First-principles data

In3ZnBa (I4mm); hybrid DFT (HSE06); atomic volume 27.7 Å^3/atom
Sc3RuGa2Al3 (P-62m); DFT (PBEsol) (remark: without LO-TO splitting); highest phonon wavenumber at q = 0 (without LO–TO splitting) 381 cm^-1
Ge3SSe2 (C2/c); PET-OMAD-S (machine-learned potential); atomic volume 20.7 Å^3/atom
Co4NiTi (F-43m), on the lattice of TiIrCo4; DFT (PBEsol) (remark: doubtful; without LO-TO splitting); highest phonon wavenumber at q = 0 (without LO–TO splitting) 394 cm^-1
Ni3IrLu2 (R-3m); PBEsol+SOC; N(E) within ~0.2 eV of EF 0.934 states/eV per atom
SnRu (Pm-3m); DFT (r2SCAN); atomic volume 16.5 Å^3/atom
AlZnB4 (Immm); DFT (PBEsol); atomic volume 8.7 Å^3/atom
Zn3Hg2Se4Te (R3m); DFT (r2SCAN); lowest zone-center optical phonon frequency (negative if imaginary) 12.00 cm^-1
Lu2SnN (R-3m); DFT (r2SCAN); N(E) within ~0.2 eV of EF 0.237 states/eV per atom; mean Fermi speed 6.669 10⁵ m/s; orientationally averaged unscreened plasma frequency 4.162 eV; free-carrier plasma energy in the ab plane 4.830 eV; product of resistivity and electron mean free path, averaged over directions 21.43 10⁻¹⁶ Ω m²; ρλ perpendicular to the c-axis 16.39 10⁻¹⁶ Ω m²
AgLi4Y (F-43m); DFT (PBEsol); G_VRH 8.82 GPa; Young's modulus (Voigt–Reuss–Hill average) 24.24 GPa; elastic tensor component C11 43.56 GPa; elastic tensor component C12 26.72 GPa; elastic tensor component C44 9.09 GPa; ν_VRH 0.375
CaHN (I4mm); r²SCAN+D3(BJ) (remark: without LO-TO splitting); highest phonon wavenumber at q = 0 (without LO–TO splitting) 3398 cm^-1
AlNiMn (P4/nmm); DFT (LDA); atomic volume 11.0 Å^3/atom
VPd3 (Pm-3m), +2.25% uniaxial strain along [111]; DFT (r2SCAN) (remark: not the ground state); lattice parameter a 3.894 angstrom; calculated density 10.41 g/cm³; mean NN distance 2.729 angstrom; shortest Pd–X distance (X in the first shell) 2.729 angstrom; largest Pd–ligand distance in the first coordination shell 2.779 angstrom; avg. transverse strain εT -0.454 %
Ga5P4Sb (Imm2), +1% biaxial strain in the (100) plane, other dimensions held; GFN1-xTB (tight binding) (remark: without LO-TO splitting); highest phonon wavenumber at q = 0 (without LO–TO splitting) 324 cm^-1
SnCuTe2 (R-3m); MACE-MPA-0 (machine-learned potential); G_VRH 7.68 GPa; Young's modulus (Voigt–Reuss–Hill average) 21.87 GPa; elastic tensor component C11 56.90 GPa; elastic tensor component C12 43.60 GPa; elastic tensor component C13 38.01 GPa; elastic tensor component C33 77.21 GPa
In3CuSr (I4mm); DFT (r2SCAN); atomic volume 24.9 Å^3/atom
L21 AlFeCo2, -2.4% uniaxial strain along [001]; EAM (force field) (remark: without LO-TO splitting); highest phonon wavenumber at q = 0 (without LO–TO splitting) 343 cm^-1
tetragonal MnN, -1.5% uniaxial strain along [110]; DFT (r2SCAN); lattice parameter a 2.965 angstrom; unit-cell parameter c 4.153 angstrom; calculated density 6.276 g/cm³; mean NN distance 2.073 angstrom; shortest N–X distance (X in the first shell) 2.073 angstrom; largest N–ligand distance in the first coordination shell 2.119 angstrom [expt.: unstrained MnN (I4/mmm): a = 2.994, c = 4.175 Å (synchrotron powder X-ray diffraction)]
AlZnPdBa (R3m); DFT (PBEsol); Debye characteristic temperature from elastic data 213.7 K
Zn3PbSe3Te (R3m); hybrid DFT (HSE06); calculated minimum direct band gap 1.158 eV; hole effective mass mh* harmonically averaged over directions 0.323 m_e
ZnNi6W (P4/mmm), +2% biaxial strain in the (001) plane; DFT (PBEsol); atomic volume 11.4 Å^3/atom
MgSiO3 (Ibam); SevenNet-0 (machine-learned potential); atomic volume 14.4 Å^3/atom [expt.: MgSiO3 (Pbca): volume = 10.40 Å³/atom (diffraction)]
AgPdMg4 (P4/mmm); DFT (PBEsol) (remark: without LO-TO splitting); highest phonon wavenumber at q = 0 (without LO–TO splitting) 291 cm^-1
SnLiRbCl6 (P312), at 4 GPa; DFT (r2SCAN) (remark: without LO-TO splitting); highest phonon wavenumber at q = 0 (without LO–TO splitting) 351 cm^-1